DFT results

DD-PBE0 gives As substituting for N (5-fold site) in Mg3BN3 in P63/mmc (1 in 24) a calculated largest gap near EF of 1.931 eV and a calculated energy separation between the highest filled and lowest empty states of 1.931 eV.
r2SCAN gives P substituting for Te (5-fold site) in Ba2SnTe3 in P-1 (1 in 18) a calculated largest gap near EF of 1.329 eV and a calculated energy separation between the highest filled and lowest empty states of 0.474 eV.
HSE06 predicts that CaYLi₂Pb₂ in C2/m has a calculated band gap Eg of 0.00 eV.
r2SCAN gives Zn substituting for In (site 1 of 3) in RhIn6 in P4/mmm (4.17% Zn) a density of states within about 0.4 eV of the Fermi energy of 0.409 states/eV per atom.
r2SCAN predicts that the point defect Sn(Sb) (site 2 of 3) in La₂MnPd₃Sb₄ in C222 (1 in 12) (remark: not the ground state) has a density of states within about 0.4 eV of the Fermi energy of 0.387 states/eV per atom, an electron spin polarization in an energy window around EF of -8.69 %, a net spin magnetic moment per cell of 13.52 μB and a maximum atom-resolved spin moment of 4.194 μB.
r2SCAN predicts that a neutral Sb vacancy in In3AlP2Sb2 in Fmm2 (32-atom cell, from the pure elements) has a defect formation enthalpy ΔHf of 2.20 eV.
PET-OMat-S+D3(BJ) (machine-learned potential) predicts that the point defect Ti(Cr) in chromium nitride in I4/mmm (1 in 16) has a ΔE_sub of -2.95 eV.
r2SCAN predicts that the point defect La(Sr) (next to 3 Au and 4 Cu) in Sr₂AuCu in P2₁/m (1 in 16) has a ΔE_sub of 0.00 eV.
r2SCAN-L gives the point defect P(Te) (site 3 of 3) in Hf₄S₄SeTe₃ in P1 (1 in 6) (remark: doubtful: the average over energy may be far from the value at the Fermi level itself, and can even change the other way) a density of states within about 0.4 eV of the Fermi energy of 0.179 states/eV per atom.
r2SCAN predicts that the point defect N(O) (next to 2 Al) in brownmillerite Ca₂MnAlO₅ (1 in 20) has a density of states within about 0.4 eV of the Fermi energy of 0.075 states/eV per atom, an electron spin polarization in an energy window around EF of 99.94 %, a net spin magnetic moment per cell of 15 μB and a maximum atom-resolved spin moment of 3.337 μB.
r2SCAN+rVV10 predicts that the point defect Ge(Bi) in BiNiF₆ in R3̄ (1 in 4) (remark: doubtful: the cell isn't fully relaxed) has a density of states within about 0.4 eV of the Fermi energy of 0.226 states/eV per atom, an electron spin polarization in an energy window around EF of 5.88 %, a net spin magnetic moment per cell of 6.087 μB and a maximum atom-resolved spin moment of 1.920 μB.
r2SCAN predicts that the point defect Hf(Ti) (next to 8 Ru) in Ti₄MoRu₃ in P4/mmm (1 in 16) has a ΔE_sub of 0.18 eV.
HISS predicts that the point defect Si(Sn) in Cu3Au-type Pt₃Sn (1 in 8) has a density of states within about 0.4 eV of the Fermi energy of 0.243 states/eV per atom.
vdW-DF-C09 predicts that Pd₇SeTe₈ in Cm (far pair) has a density of states within about 0.4 eV of the Fermi energy of 0.552 states/eV per atom.
HSE06 predicts that the neutral point defect V(Se) in PbSnSSe in P2/m (32-atom cell) has a calculated largest gap near EF of 0.335 eV and a calculated energy separation between the highest filled and lowest empty states of 0.335 eV.
optB88-vdW gives Y3PdAg2 in P4/mmm a density of states within about 0.2 eV of the Fermi energy of 0.739 states/eV per atom.
vdW-DF3-opt2 gives a (010)-oriented Sr₂PdNiAs₄ surface in Amm2 (11.1 Å film) an E_vac − EF of 3.90 eV.
r2SCAN+rVV10 gives a (100)-oriented CoPdSi surface in P4/nmm (14.0 Å film) a density of states within about 0.2 eV of the Fermi energy of 0.569 states/eV per atom, an electron spin polarization in an energy window around EF of -22.02 % and a maximum atom-resolved spin moment of 1.457 μB.
HSE06 gives Cu₂Te₂O₅Cl₂ in P4̄ (remark: not the ground state; doubtful) a calculated largest gap near EF of 3.042 eV.
PBEsol predicts that Ba₂SmCu₃O₆ in P4/mmm has a density of states within about 0.4 eV of the Fermi energy of 0.789 states/eV per atom, an electron spin polarization in an energy window around EF of 53.43 % and a maximum atom-resolved spin moment of 4.969 μB.
HLE17 predicts that the point defect Mo(Sr) (12-fold site) in n = 2 Ruddlesden–Popper Sr₃Ti₂O₇ (16.7% Mo) (remark: doubtful) has a calculated largest gap near EF of 0.758 eV. In the lab, undoped Sr3Ti2O7 (I4/mmm) shows a band gap of 3.44 eV (powder, 295 K, diffuse reflectance).
r2SCAN predicts that a (001)-oriented NbV₂Ga₂ surface in C2/m (9.7 Å film) has an E_surf of 2.20 J m-2.
HISS gives In substituting for Al (next to 1 N) in Al6C3N2 in R-3m (4.17% In) a calculated largest gap near EF of 0.975 eV and a calculated energy separation between the highest filled and lowest empty states of 0.975 eV.
PBEsol predicts that the (11-20) surface of KCuTe in P63/mmc (6.6 Å film) has an ionization potential (IP) of 4.26 eV.
rev-vdW-DF2 predicts that the neutral point defect V(Zr) (site 4 of 4) in HfZr₄Se₇Te₃ in P3m1 (45-atom cell, from the pure elements) (remark: doubtful: it includes the strain energy of another functional's geometry) has a defect formation enthalpy ΔHf of 7.05 eV.
r2SCAN gives the point defect Pb(In) (site 2 of 2) in Pd₁₂AuIn₃ in P4/mmm (1 in 6) a ΔE_sub of 0.77 eV.
HSE06 predicts that a thin film exposing the (010) face of Sc₃In₂Se₆ (about 12 Å thick (on the ordered crystal's own axes), with Ga for the outermost In) has a calculated band gap Eg of 0.00 eV.
PET-OMat-S (machine-learned potential) gives a (010)-oriented Au₆In₂Sn surface in C2/m (8.0 Å film) an E_surf of 0.28 J m-2.
LDA predicts that the point defect Ag(Cu) (10-fold site) in Ir₂Cu₃Al₅ in C2/m (1 in 12) has a density of states within about 0.4 eV of the Fermi energy of 0.317 states/eV per atom.
r2SCAN+D3(BJ)-ATM predicts that the point defect Ti(Nb) in LiSc₂NbO₆ in R3 (1 in 4) has a calculated largest gap near EF of 4.000 eV and a calculated energy separation between the highest filled and lowest empty states of 0.100 eV.
HSE06+D3 gives a two-dimensional crystal of ZrSn₂S₂Se₄ in Cm (1 layer) a calculated band gap Eg of 1.17 eV.
r2SCAN predicts that Cl substituting for Se in CsCrSe2 in R-3m (1 in 14) has a net spin magnetic moment per cell of 22 μB and a maximum atom-resolved spin moment of 3.369 μB.